Computed values

ordered PbS0.5Se0.5(10-10) slab (R-3m), 3.7 Å film; DFT (PBEsol); calculated energy gap: 0.55 eV; vs lab value: bulk PbS0.5Se0.5 (alloy, Fm-3m): band gap 0.33 eV (300 K)
ordered PbSnS1.5Se1.5 (C2/m), isolated sheet, 1 layer; rVV10; calculated energy gap: 0.00 eV
ordered Sn0.25Si0.75(100) slab (P2/m), 17.1 Å film, hydrogen-capped; HSE06@PBE; calculated energy gap: 0.94 eV
Cd2SnO4 (Pbam); HSE06@PBE; calculated energy gap: 1.82 eV
Se1 Te1 W1 (P-3m1); HSE06@PBE; calculated energy gap: 0.60 eV
cubic BaZrO3; LAK; calculated energy gap: 3.93 eV; vs lab value: band gap 5.3 eV (cubic perovskite)
beta-Sn(101) slab, 22.7 Å film; DFT (PBEsol); calculated energy gap: 0.00 eV; vs lab value: bulk Sn (I41/amd): band gap 0 eV (a metal, no gap)
Ir1 Na4 O4(001) slab (I4/m), 4.7 Å film; PW91; calculated energy gap: 0.00 eV
ordered AlP0.75As0.25 (R3m); r2SCAN meta-GGA; calculated energy gap: 1.67 eV
ordered In0.25Ga0.25Al0.5P(010) slab (Cm), 3.9 Å film; HSE06@PBE; calculated energy gap: 2.75 eV
Cs2 F6 Zr1(10-10) slab (P-3m1), 10.7 Å film; HSE06@PBE; calculated energy gap: 8.49 eV
Ta3NbN4 (C2); GW (G0W0 from PBE); calculated energy gap: 0.69 eV
ordered Ga0.75Al0.25P0.5As0.5 (Cm); HSE06@PBE; calculated energy gap: 1.91 eV
Cl6 Cs1 Pt1 Rb1(110) slab (F-43m), 11.0 Å film; HSE06@PBE; calculated energy gap: 3.32 eV
CaN2, (100) film, about 9 Å thick, with Mg for the outermost Ca; DFT (PBE); calculated energy gap: 0.00 eV
In3GaO6 (R3); GW (G0W0 from PBE); calculated energy gap: 2.58 eV
RuPt (P-6m2); r2SCAN meta-GGA; calculated energy gap: 0.00 eV
beta-Si3N4(0001) slab (P63/m), 4.4 Å film; HSE06@PBE; calculated energy gap: 2.66 eV; vs lab value: bulk Si3N4 (amorphous): band gap 5.0 eV (approximate value)
ordered Mg0.5Zn0.5O(110) slab (P4/mmm), 8.5 Å film; HSE06 hybrid DFT; calculated energy gap: 2.87 eV; vs lab value: Mg0.5Zn0.5O (alloy, P63mc): band gap 4.5 eV (film)
ordered Cd0.4Hg0.6Se0.2Te0.8(100) slab (Imm2), 9.1 Å film; DFT (PBE); calculated energy gap: 0.99 eV
Nb1 S2 Sc1 Se2 (C2/m), isolated sheet, 1 layer; PBE+D3(BJ); calculated energy gap: 0.00 eV
Ba2Si (Fm-3m), (111) surface, 18.5 Å film; DFT (PBE); calculated energy gap: 0.21 eV
ordered K2Se0.5Te0.5(11-20) slab (R-3m), 8.3 Å film; DFT (PBE); calculated energy gap: 1.68 eV
α-AlH3(11-20) slab, 11.2 Å film; DFT (PBE); calculated energy gap: 1.73 eV; vs lab value: bulk AlH3 (R-3c): optical gap 3.72 eV (powder, UV-vis diffuse reflectance absorption edge)